Simulation summary

Task: estimate the MACE-MPA-0 (machine-learned potential) result for Cu2PS4 [I-42m].
Answer: shear modulus (Hill average) 18.19 GPa, Young's modulus (Hill average) 47.02 GPa, elastic constant C11 53.31 GPa, elastic constant C12 21.33 GPa, elastic constant C13 34.95 GPa and elastic constant C33 57.02 GPa

Task: estimate the r²SCAN result for neutral interstitial Sb in ordered InP0.25Sb0.75 [R3m] (supercell of 32 atoms) (remark: doubtful: a label or description may not fit the structure that was computed).
Answer: density of states within about 0.4 eV of the Fermi level 0.111 states/eV per atom

Task: estimate the PBEsol result for an I dopant on a Se site in Sc5CSe4 [I4/m] (1-in-12 replacement).
Answer: substitution energy 2.1 eV

Q: What does PBEsol give for Ta2Nb4Al7 [R-3m]?
A: The formation energy is -0.3 eV/atom.

Q: What does r²SCAN give for a (010)-oriented surface of Cr2Ag2SbS6 [C2/m] (16.1 Å slab)?
A: The net magnetic moment is 0.5 μB/atom.

Task: estimate the HSE06 result for the (100) surface of ScHfSn [P4/nmm] (10.5 Å film).
Answer: density of states within about 0.2 eV of the Fermi level 0.837 states/eV per atom

Q: What does HSE06 give for CsHS2O7 [P-1]?
A: The lattice constant a is 5.502 Å, the lattice constant b is 8.157 Å and the lattice constant c is 9.056 Å.
In the lab, CsHS2O7 (P-1) shows a = 5.376, b = 7.847, c = 8.679 Å (crystal structure determination, on the paper's own axes).

Q: What does r2SCANh give for a Co dopant on an Os site (site 1 of 2) in OsSi2 [Cmce] (1-in-16 replacement) (remark: doubtful: a hybrid seldom loses a moment, so this one has probably kept a false state from its start)?
A: The theoretical widest gap near the Fermi level is 0.962 eV, the theoretical gap between filled and empty levels is 0.000 eV, the net spin moment of the cell is 0.000 μB and the largest spin moment on one atom is 0.003 μB.
When undoped OsSi2 (Cmce) is measured, the band gap is 1.4 eV (approximate, from intrinsic conduction, high-temperature resistivity).